Cd2SiGeO6 in R3, #146 | HSE06 | formation energy -1.80 eV/atom
Ge13C in I-4m2, #119, Sb substitutional on Ge (SbGe) (site 4 of 7), 1/26 substitution | r2SCAN | cell length a 3.939 Å | unit-cell edge length c 39.05 Å | average bond length at the dopant site (4 nearest neighbors) 2.622 Å | relative variation of the volume per atom 2.504 %
rhombohedral β-CuCNS, Se substitutional on C (SeC), x_Se = 25% | rVV10 | calculated largest energy gap near the Fermi level 1.160 eV | calculated E_gap (HOMO-LUMO) 0.298 eV; vs experiment: undoped CuCNS (beta, hexagonal (rhombohedral), R3m): band gap = 3.6 eV (powder, UV-visible absorption)
CsKPt2O4 in Pm, #6 | r2SCAN | N(E) within ~0.4 eV of EF 0.520 states/eV per atom
ScFe4As2 in P42/mnm, (100) surface, 3.5 Å film | MGGAC | total magnetic moment per atom 1.47 μB/atom
Zr3RuFe2 in P4/mmm, #123 | PBEsol | cell length a 3.168 Å | unit-cell edge length c 9.466 Å | volumetric mass density 8.500 g/cm3 | average nearest-neighbour interatomic distance 2.730 Å | minimum distance between any two atoms 2.720 Å
CdHg2Zn2S5 in R3m, (11-20) surface, 6.0 Å film | HSE06 | calculated energy band gap 2.48 eV
Pb6S4SeTe in Cm, #8, neutral Pb monovacancy (VPb) (next to 5 S), 36-atom simulation cell | r2SCAN+rVV10 | calculated largest energy gap near the Fermi level 1.117 eV | calculated E_gap (HOMO-LUMO) 0.000 eV